DFT results

Task: estimate the PET-OMat-S (machine-learned potential) result for CuMnV2Se7 (C2).
Answer: shear modulus (Hill average) 9.54 GPa and Young's modulus (Hill average) 26.31 GPa

Task: estimate the r2SCAN result for hcp magnesium (P6₃/mmc, #194).
Answer: volume 22.4 Å³/atom
When it is measured, the volume is 23.79 Å³/atom (diffraction).

Q: What does PBEsol give for tetragonal ordered CdZr₀.₅Hf₀.₅O₃ (P4/mmm, #123)?
A: The density is 7.251 g/cm³, the mean distance to the nearest neighbour is 2.198 Å, the lattice constant a is 4.073 Å, the lattice constant c is 8.151 Å and the mean distance from the Hf site to its 6 nearest neighbours is 2.032 Å.

Q: What does LDA give for monoclinic Ti₃SeS₂ (Cm, #8) (+1.6% [100] uniaxial strain, lateral dimensions fixed) (remark: doubtful)?
A: The density of states within about 0.2 eV of the Fermi level is 0.204 states/eV per atom.